compound	space group	system	method	remark	result	measured
IrBiS	No. 29	-	DFT (PBEsol)	-	hole effective mass (harmonic mean over directions) 0.464 mₑ; G_H 80.08 GPa; Young's modulus (Voigt–Reuss–Hill average) 203.3 GPa; ν (Hill average) 0.270; longitudinal wave velocity of the polycrystalline aggregate 4.523 km s⁻¹	-
CdZn2SSe2	No. 8	+3% [100] uniaxial strain, lateral dimensions fixed	r2SCAN meta-GGA	without LO-TO splitting	highest-frequency Γ mode without LO–TO splitting 279 cm^-1	-
MoIr3	P63/mmc	-	DFT (PBEsol)	-	V/N 14.2 Å³ per atom	volume = 14.29 Å³/atom (diffraction)
CdZn6S7	No. 160	[11-20], [0001] shear strain component = +5.4%	r2SCAN meta-GGA	-	theoretical energy gap 2.10 eV	-
PoGa2Se4	I4/m	-	r²SCAN+D3(BJ)	-	CBM effective mass 0.26 mₑ	-
MoPt2	No. 71	ε_biax = -0.8% in the (100) plane	HSE06 hybrid DFT	-	V/N 14.8 Å³ per atom	unstrained MoPt2 (Immm): volume = 15.06 Å³/atom (diffraction)
Cd3Hg2Zn3S8	P3m1	-	HSE06 hybrid DFT	-	ΔH_f -0.69 eV per atom	-
MnHfN2	No. 156	-	r²SCAN+rVV10	doubtful: a missing or small moment may come from starting with too little spin, or none	ΔH_f -1.02 eV per atom	-
AgZn2Al3	No. 10	-	r2SCAN meta-GGA	-	density of states within about 0.4 eV of the Fermi energy 0.297 states/eV per atom; highest Gamma-point phonon wavenumber of the calculated cell 314.7 cm^-1	-
VRu2	No. 71	keeping the VNi2 lattice	r2SCAN meta-GGA	without LO-TO splitting	highest-frequency Γ mode without LO–TO splitting 347 cm^-1	-
Mg3ZnO4	P3m1	+2% uniaxial strain along [0001]	r2SCAN meta-GGA	-	V/N 11.9 Å³ per atom	-
Sn2In2Te5	P-3m1	-	r²SCAN+rVV10	-	density of states within about 0.2 eV of the Fermi energy 0.189 states/eV per atom	-
CaInSnH	No. 156	-	HISS	-	incompressibility 41 GPa	-
Ag2ZnGeS2Te2	Fmm2	-	HSE06 hybrid DFT	-	V/N 26.1 Å³ per atom	-
MgZn4Se5	No. 82	-	r2SCAN meta-GGA	-	V/N 23.4 Å³ per atom	-
ZnPd2Al4	No. 65	-	r2SCAN meta-GGA	-	EPC constant λ 0.357; electron mean free path (EMFP) at room temperature 14.83 nm	-
Ca2ZnTe2S	No. 71	-	r²SCAN+D4	-	average electronic part of the relative permittivity 6.890; isotropically averaged refractive index n(λ → ∞) 2.625	-
Co3In2B2	No. 65	-	DFT (PBEsol)	-	incompressibility 174 GPa	-
TaNbZn2	P4/mmm	-	r2SCAN meta-GGA	-	density of states within about 0.2 eV of the Fermi energy 0.403 states/eV per atom; polarization-averaged intraband plasma energy 5.632 eV; Drude plasma frequency for light polarized in the basal plane 6.452 eV; intraband plasma frequency ω_p (E ∥ c) 3.451 eV; bulk resistivity × MFP, directional mean 11.13 10⁻¹⁶ Ω m²; basal-plane ρλ 8.676 10⁻¹⁶ Ω m²	-
Zn2SnPbSb4	No. 82	at a pressure of 3 GPa	optB86b-vdW	-	density of states within about 0.2 eV of the Fermi energy 0.080 states/eV per atom	-
ScZrTi2Bi2	No. 107	-	DFT (PBEsol)	-	incompressibility 102 GPa	-
Cs2VMnF6	No. 225	keeping the Rb2VMnF6 lattice	PBEsol+U	-	theoretical energy gap 3.31 eV	-
Mg3Cu2ZnSi2	P3m1	-	DFT (PBEsol)	-	V/N 16.0 Å³ per atom	-
CsKYInCl6	No. 146	-	DFT (PBEsol)	doubtful	hole effective mass (harmonic mean over directions) 0.978 mₑ	-
Si3Ge2Sn	No. 119	ε_[001] = -2.4%, uniaxial	r2SCAN meta-GGA	-	theoretical min. direct gap 0.307 eV	-
Rb2NaLiTe2	No. 115	-	DFT (PBEsol)	-	lowest optical phonon frequency at Γ (imaginary shown as negative) 49.95 cm^-1; average electronic part of the relative permittivity 4.433; κ_l,avg (300 K) 0.981 W/m-K; basal-plane (⊥ c) lattice thermal conductivity at room temperature 1.080 W/m-K; lattice thermal conductivity in the c direction at room temperature 0.781 W/m-K; directionally averaged lattice thermal conductivity at room temperature without isotope scattering 0.988 W/m-K	-
Sr2Bi2O7	No. 74	ε_[001] = -0.8%, uniaxial	r2SCAN meta-GGA	-	E_strain 0.498 meV atom⁻¹; tension-positive uniaxial stress -1.321 GPa	-
BaRuF6	No. 166	-	SevenNet-l3i5 (machine-learned potential)	-	ΔH_f -2.67 eV per atom	-
In6P3AsSb2	No. 156	-	PET-OMat-S (machine-learned potential)	without LO-TO splitting	highest-frequency Γ mode without LO–TO splitting 295 cm^-1	-
Pb2TiNbO6	No. 123	ε_biax = +2% in the (001) plane	PBEsol+DMFT	-	highest long-lived on-site d-electron moment in the paramagnetic (PM) phase 0.166 μ_B; maximum equal-time d-shell moment 1.449 μ_B; quasiparticle mass enhancement 1.259	-
CaAu4Sb2	No. 166	-	optB88-vdW	-	density of states within about 0.2 eV of the Fermi energy 0.219 states/eV per atom	-
SrZn	No. 63	keeping the SrAl lattice	r²SCAN+D3(BJ)	-	density of states within about 0.2 eV of the Fermi energy 0.906 states/eV per atom; mean Fermi velocity ⟨v_F⟩ 4.008 10⁵ m/s	-